{"compound": "B2 AlSc", "space_group": "#221", "system": "-2.4% biaxial strain in the (001) plane", "method": "GGA-PBEsol", "volume [Å³/atom]": 18.5}
{"compound": "Nb-Ta-Ir-Pt compound NbTa5IrPt", "space_group": "#25", "method": "PET-MAD-S 1.6 (machine-learned potential)", "volume [Å³/atom]": 16.9}
{"compound": "B20 MnSi", "system": "+1.2% uniaxial strain along [110]", "method": "MACE-MPA-0 (machine-learned potential)", "volume [Å³/atom]": 11.8, "experimental value": "unstrained MnSi (P213): volume = 11.82 Å³/atom (diffraction)"}
{"compound": "Y-Cr-Fe compound YCr5Fe7", "space_group": "#44", "system": "+2% biaxial strain in the (001) plane", "method": "GGA-PBEsol", "volume [Å³/atom]": 12.2}
{"compound": "Hf3VSi8", "space_group": "C222", "method": "r2SCAN meta-GGA", "volume [Å³/atom]": 15.1}
{"compound": "Ni-Cu-Sn compound Ni3Cu3Sn2", "space_group": "#166", "system": "at 20 GPa", "method": "PET-OMat-S (machine-learned potential)", "volume [Å³/atom]": 12.2}
{"compound": "potassium silver oxide KAgO", "space_group": "#216", "method": "GGA-PBEsol", "volume [Å³/atom]": 17.8, "experimental value": "KAgO (I-4m2): volume = 22.20 Å³/atom (diffraction)"}
{"compound": "GeO6SnZn2", "space_group": "#146", "system": "-3% biaxial strain in the (10-10) plane", "method": "GGA-PBE", "volume [Å³/atom]": 10.4}
{"compound": "WMoO6", "space_group": "Fm-3m", "system": "+3% biaxial strain in the (001) plane", "method": "GGA-PBEsol", "volume [Å³/atom]": 14.4}
{"compound": "magnesium zinc oxide Mg3Zn5O8", "space_group": "#156", "system": "P3m1 order with 12% unlike pairs", "method": "rigid-ion Morse (force field)", "volume [Å³/atom]": 11.8}
{"compound": "BCl4InS", "space_group": "#216", "method": "GGA-PBEsol", "volume [Å³/atom]": 23.6}
{"compound": "Nb-Ru-Mn compound NbRu2Mn", "space_group": "#225", "method": "GGA-PBE", "volume [Å³/atom]": 14.8}
{"compound": "strontium indium niobium oxide Sr2InNbO6", "space_group": "#123", "method": "SevenNet-l3i5 (machine-learned potential)", "volume [Å³/atom]": 14.3, "experimental value": "Sr2InNbO6 (P21/c): volume = 13.36 Å³/atom (diffraction)"}
{"compound": "R8 Ge", "method": "GGA-PBEsol", "volume [Å³/atom]": 20.6, "experimental value": "Ge (Fd-3m): volume = 22.64 Å³/atom (298 K, diffraction)"}
{"compound": "A-type Lu2O3", "space_group": "#164", "system": "+1.5% biaxial strain in the (0001) plane", "method": "PBE+D3", "volume [Å³/atom]": 13.0, "experimental value": "unstrained Lu2O3 (I213): volume = 14.02 Å³/atom (diffraction)"}
{"compound": "rock-salt InN", "space_group": "#225", "method": "DFT-LDA", "volume [Å³/atom]": 12.4, "experimental value": "InN (P63mc): volume = 15.39 Å³/atom (diffraction)"}
{"compound": "CN3Zr4", "space_group": "#166", "method": "GGA-PBEsol", "volume [Å³/atom]": 12.1}
{"compound": "tin oxide SnO2", "space_group": "#20", "method": "r2SCAN meta-GGA", "volume [Å³/atom]": 22.8, "experimental value": "SnO2 (P42/mnm): volume = 11.91 Å³/atom (diffraction)"}
{"compound": "Si2CGe", "space_group": "Cm", "method": "GGA-PBE", "volume [Å³/atom]": 15.3}
{"compound": "In2Cu", "space_group": "Fm-3m", "system": "+0.8% uniaxial strain along [001]", "method": "PET-OMat-S (machine-learned potential)", "volume [Å³/atom]": 21.6}
{"compound": "Ge4PbS5", "space_group": "#139", "method": "PET-OMat-S (machine-learned potential)", "volume [Å³/atom]": 22.3}
{"compound": "strontium lead titanium oxide SrPbTi2O6", "space_group": "#121", "system": "+2.25% biaxial strain in the (110) plane", "method": "GGA-PBE", "volume [Å³/atom]": 12.7}
{"compound": "tantalum sulfide Ta2S5", "space_group": "#55", "method": "MACE-MPA-0 (machine-learned potential)", "volume [Å³/atom]": 25.3}
{"compound": "Mn-Fe-Ni compound MnFe2Ni3", "space_group": "#10", "system": "+2% biaxial strain in the (001) plane", "method": "MEAM (force field)", "volume [Å³/atom]": 11.8}